Calculated properties

Task: estimate the CHGNet 0.3.0 (machine-learned potential) result for CuUGe (space group P-6m2, #187) (remark: doubtful: it relaxed to a cell whose proportions differ from the given one's by over 8%).
Answer: cell volume per atom 18.8 Å³ per atom

Q: What does HSE give for CsRbLi2SSe (space group Amm2)?
A: The cell volume per atom is 35.7 Å³ per atom.

Task: estimate the HSE result for Ru11Si5 (space group Pm-3m).
Answer: cell volume per atom 13.0 Å³ per atom

Task: estimate the LDA result for beta-cobalt(II) pyrophosphate (spins parallel).
Answer: cell volume per atom 10.2 Å³ per atom
In the lab, Co2P2O7 (C2/m) shows a volume of 11.36 Å³/atom (298 K, diffraction).

Task: estimate the HSE result for Ti5C2N3 (space group Immm, #71) (-3% biaxial strain in the (001) plane).
Answer: cell volume per atom 9.2 Å³ per atom

Q: What does HSE give for NaYAg2Cl6 (space group R3) (at 6 GPa)?
A: The cell volume per atom is 22.4 Å³ per atom.

Task: estimate the SevenNet-0 (machine-learned potential) result for Sn2SiGe2 (space group R3m) (+1.2% biaxial strain in the (0001) plane).
Answer: cell volume per atom 28.1 Å³ per atom

Q: What does MACE-MPA-0 (machine-learned potential) give for Bi2Ge2Se7 (space group C2/m, #12)?
A: The cell volume per atom is 31.5 Å³ per atom.

Task: estimate the rigid-ion Morse (force field) result for ZrO2 (space group Pbcn).
Answer: cell volume per atom 12.6 Å³ per atom
Experimentally, ZrO2 (P21/c) has a volume of 11.88 Å³/atom (diffraction).

Task: estimate the GGA-PBEsol result for PbMgSSe (space group R-3m) (R3m order with 12% unlike pairs).
Answer: cell volume per atom 22.8 Å³ per atom

Q: What does r²SCAN give for Mn2CuSe4 (space group C2/m, #12)?
A: The cell volume per atom is 19.5 Å³ per atom.

Task: estimate the HSE result for SnAg4Sc5 (space group P4/mmm, #123).
Answer: cell volume per atom 20.7 Å³ per atom

Task: estimate the N12 result for FeSi (iron monosilicide) (space group Pm-3m, #221).
Answer: cell volume per atom 10.5 Å³ per atom

Task: estimate the HSE result for ZnNiC4N4 (space group P42/mcm, #132).
Answer: cell volume per atom 18.3 Å³ per atom

Q: What does HSE06+D3 give for C12H10Cl2HgN2O4 (space group P-1, #2)?
A: The cell volume per atom is 11.4 Å³ per atom.
As measured, it has a volume of 11.63 Å³/atom (298 K, diffraction).

Task: estimate the SevenNet-l3i5+D3(BJ) (machine-learned potential) result for TeSe2 (space group R-3m, #166) (remark: doubtful: it relaxed to a cell whose proportions differ from the given one's by over 8%).
Answer: cell volume per atom 25.5 Å³ per atom

Task: estimate the HSE result for CoZr3Hf3Sb2 (space group P-62m, #189).
Answer: cell volume per atom 20.7 Å³ per atom

Q: What does r²SCAN give for TaTi3C2Al2 (space group Pmm2, #25)?
A: The cell volume per atom is 14.8 Å³ per atom.

Task: estimate the r²SCAN result for CuCd5 (space group P4/mmm, #123).
Answer: cell volume per atom 19.8 Å³ per atom

Task: estimate the r²SCAN result for InAlY2N4 (space group Cmmm, #65).
Answer: cell volume per atom 13.0 Å³ per atom

Task: estimate the CHGNet 0.3.0 (machine-learned potential) result for AlW6Nb (space group P4/mmm, #123).
Answer: cell volume per atom 16.2 Å³ per atom

Task: estimate the EAM (force field) result for Cu5Fe3 (space group P2/m, #10) (at 8 GPa).
Answer: cell volume per atom 11.3 Å³ per atom

Q: What does PET-OMat-S (machine-learned potential) give for TiSnSe4 (space group P-42c, #112) (at 4.5 GPa)?
A: The cell volume per atom is 26.0 Å³ per atom.

Q: What does r2SCAN+rVV10 give for CrMn3Te8 (space group R-3m)?
A: The cell volume per atom is 27.0 Å³ per atom.

Task: estimate the GGA-PBEsol result for Co2Ru2NbTa (space group Imm2, #44).
Answer: cell volume per atom 13.7 Å³ per atom

Task: estimate the GGA-PBEsol result for GaAl3Se6 (space group Cm, #8).
Answer: cell volume per atom 27.3 Å³ per atom

Task: estimate the PET-OMat-S (machine-learned potential) result for BiTe (bismuth monotelluride) (space group Fm-3m, #225).
Answer: cell volume per atom 34.2 Å³ per atom
Experimentally, it has a volume of 33.85 Å³/atom (diffraction).

Q: What does MS-B86bl give for Rh5Cr (space group P4/mmm, #123)?
A: The cell volume per atom is 13.3 Å³ per atom.

Q: What does PET-OMAD-S (machine-learned potential) give for Hg2Cd2MgSe5 (space group I-4m2, #119)?
A: The cell volume per atom is 28.0 Å³ per atom.

Task: estimate the PET-OMat-S (machine-learned potential) result for Y2Pt10In3Ga (space group Amm2).
Answer: cell volume per atom 17.5 Å³ per atom

Q: What does HSE06+D3(BJ) give for S2I (space group C2/m)?
A: The cell volume per atom is 25.4 Å³ per atom.

Q: What does r²SCAN give for Ni4Ca4Si3Ge (space group R3, #146) (+1.5% biaxial strain in the (0001) plane)?
A: The cell volume per atom is 19.5 Å³ per atom.